Simulation summary

Calculations on α-cristobalite GaPO₄(110) surface (4.8 Å film) with LDA yield a calculated minimum vertical band gap of 4.432 eV. Experimentally, bulk GaPO4 (P3121) has a band gap of 7.1 eV.

With TPSS, we obtain for a sheet of BiSbSe2Te (space group R-3m) (3 layers) a calculated minimum vertical band gap of 0.489 eV. In experiments on bulk BiSbSe2Te (alloy, R-3m), the band gap is 0.16 eV (300 K, onset of infrared transmittance).

Calculations on a sheet of PbSe (space group Cmcm) (2 layers) with HSEsol yield a calculated minimum vertical band gap of 1.569 eV. Experiment gives bulk PbSe (rocksalt, Fm-3m) a smallest direct gap of 0.29 eV (300 K, direct).

With LDA, we obtain for a freestanding sheet of HgCd₃Cl₅Br₃ (space group Cm, no. 8) (1 layer) a calculated minimum vertical band gap of 2.638 eV.

With r²SCAN+rVV10, we obtain for the (10-10) surface of MgS (space group P63mc) (7.0 Å film) a calculated minimum vertical band gap of 3.357 eV.

Calculations on ordered HgS₀.₅Se₀.₅(112̄0) surface (space group P3m1, no. 156) (6.4 Å film) with HSEsol yield a calculated minimum vertical band gap of 2.024 eV.

With PBE, we obtain for ordered In₀.₆Al₀.₄P(100) surface (space group I4̄m2, no. 119) (6.1 Å film) a calculated minimum vertical band gap of 0.746 eV. Measurements on In0.6Al0.4P (alloy, P63mc) find a band gap of 2.23 eV (nanostructure, 300 K, photoluminescence).

With PBE+D3(BJ), we obtain for a sheet of SnSSe (space group Cm) (2 layers) a calculated minimum vertical band gap of 0.832 eV.